First-principles data

[r2SCAN] trigonal La2GeCl2 [P-3m1, no. 164]: V/N = 31 A^3/atom
[r2SCAN] tetragonal UPd6Cu [P4/mmm, no. 123]: net spin moment = 0.0 μB per atom
[Boltzmann equation in the hybrid HSE06] SrAlGeF [P3m1], temperature: 300, grain: 20: direction-averaged lattice thermal conductivity κ_lat at 300 K from the HSE06 phonon BTE = 3.79 W/(m·K), lattice contribution to the thermal conductivity at 300 K, minimized over direction (Boltzmann equation, HSE06 hybrid functional) = 3.41 W/(m·K), highest-to-lowest directional ratio of lattice thermal conductivity κ_l at 300 K obtained by solving the BTE with HSE06 = 1.17, HSE06-BTE average phonon linewidth normalized by frequency at 300 K = 3.17 %, proportion of lattice thermal conductivity due to interband phonon tunnelling at 300 K (Boltzmann transport, HSE06) = 2.88 %, orientation-averaged phonon thermal conductivity at 300 K for a crystallite size of 20 nm, calculated with the HSE06 hybrid functional = 1.78 W/(m·K)
[PBEsol] cubic NaB6 [Pm-3m, no. 221]: incompressibility = 137 GPa
[HSE06] perovskite barium stannate: calculated direct gap E_g^dir = 3.05 eV, calculated band gap including spin-orbit coupling = 2.61 eV, ρ = 7.21 g/cm^3, E_compound − E_competing phases = -27 meV/atom [lab value: smallest direct gap = 3.1 eV (cubic perovskite, single crystal, optical transmission), band gap = 2.99 eV (cubic perovskite, single crystal, 298 K, indirect, melt-grown, undoped, optical absorption), density = 7.24 g/cm³]
[r2SCAN] orthorhombic NaPdF3 [Pnma, no. 62]: maximum magnetic moment on an individual atom = 1.31 Bohr magnetons, saturation magnetisation μ_0M_s = 0.00 T, energy advantage of parallel spin alignment over the best alternative arrangement = -152 meV per magnetic atom
[r2SCAN] cubic Cu3TiS4 [P-43m, no. 215]: incompressibility = 39 GPa
[HSE06+D3] orthorhombic Sb4Te3S3 [Pmc2_1, no. 26]: enthalpy of formation = -0.2 eV/atom